When full-Heusler MnCo$_{2}$Ge is calculated with SevenNet-l3i5 (machine-learned potential), the atomic volume is 11.8 Å³ per atom. We ran rev-vdW-DF2 on Ge$_{2}$SiC (P$\bar{6}$m2, #187) and found that its atomic volume is 20.6 Å³ per atom. When AuScSTe (R3m) is calculated with MACE-MPA-0 (machine-learned potential), the atomic volume is 29.5 Å³ per atom. When Rb$_{3}$CrBr$_{6}$ (I4/mmm, #139) (at p = 4 GPa) is calculated with AM05, the atomic volume is 33.7 Å³ per atom. We ran MACE-MPA-0 (machine-learned potential) on TiSiC2 (P3m1) (P3m1 order with 25% unlike pairs) and found that its atomic volume is 11.9 Å³ per atom. When NbMoN2 (P-3m1) (-4.5% uniaxial strain along [0001]) is calculated with r²SCAN, the atomic volume is 10.2 Å³ per atom. When PbSnS2 (P4mm) is calculated with rev-vdW-DF2, the atomic volume is 25.4 Å³ per atom. We ran rev-vdW-DF2 on GeSc4Te7 (P-3m1) and found that its atomic volume is 29.2 Å³ per atom. When ordered Ba$_{0.5}$Sr$_{0.5}$Hf$_{0.5}$Ti$_{0.5}$O$_{3}$ (P4/nmm, #129) (ε$_{biax}$ = -0.75% in the (001) plane) is calculated with PBE, the atomic volume is 13.5 Å³ per atom. When MnFeAs (P4/nmm) is calculated with PBEsol, the atomic volume is 12.9 Å³ per atom. Experimentally, it has a volume of 14.00 Å³/atom (diffraction). We ran PBE on NiBi$_{2}$ (C2/m, #12) and found that its atomic volume is 24.4 Å³ per atom. When ordered MoS$_{1.5}$Se$_{0.5}$ (P3m1, #156) (under uniaxial strain of +1% in the [11$\bar{2}$0] direction) is calculated with LDA, the atomic volume is 17.6 Å³ per atom. When SnSi3C2Ge2 (P3m1) (+1% biaxial strain in the (0001) plane) is calculated with GFN1-xTB (tight binding), the atomic volume is 17.7 Å³ per atom. When monoclinic WO3 (P21/c) (-1% biaxial strain in the (001) plane) is calculated with CHGNet 0.3.0 (machine-learned potential) (remark: doubtful), the atomic volume is 14.3 Å³ per atom. Measurements on unstrained WO3 (P21/c) find a volume of 13.22 Å³/atom (diffraction). When Ga$_{3}$PAs$_{2}$ (Cc, #9) (ε$_{biax}$ = +2.25% in the (010) plane) is calculated with r²SCAN, the atomic volume is 22.6 Å³ per atom. We ran SevenNet-l3i5 (machine-learned potential) on ordered InAs$_{0.5}$Sb$_{0.5}$ (P4mm, #99) (initial symmetry Pmm2) and found that its atomic volume is 27.4 Å³ per atom. When LaYAl$_{2}$O$_{6}$ (Imm2, #44) (ε$_{biax}$ = +0.5% in the (001) plane) is calculated with MACE-MPA-0 (machine-learned potential), the atomic volume is 10.9 Å³ per atom. We ran modified Tersoff (force field) on hexagonal diamond Si (P6$_{3}$/mmc, #194) (under uniaxial strain of +1.6% in the [0001] direction) and found that its atomic volume is 20.3 Å³ per atom. Measurements on unstrained Si (Fd-3m) find a volume of 20.02 Å³/atom (diffraction). When Bi4Se3 (R-3m) is calculated with PBEsol, the atomic volume is 29.6 Å³ per atom. Experiment gives it a volume of 30.08 Å³/atom (diffraction). When ordered CdS$_{0.5}$Se$_{0.5}$ (R$\bar{3}$m, #166) is calculated with LDA, the atomic volume is 20.2 Å³ per atom. We ran MEAM (force field) on Fe$_{2}$Co$_{3}$Ni$_{3}$ (Pmmm, #47) (ε$_{biax}$ = +1.5% in the (001) plane) and found that its atomic volume is 11.4 Å³ per atom. We ran LDA on Nb2S5 (Cmmm) and found that its atomic volume is 23.4 Å³ per atom. When Cs$_{2}$Ag$_{2}$TiTe$_{4}$ (P4$_{2}$/mcm, #132) is calculated with PET-MAD-S 1.6 (machine-learned potential), the atomic volume is 35.8 Å³ per atom. When KYCuO3 (Imm2) is calculated with PBE, the atomic volume is 13.9 Å³ per atom.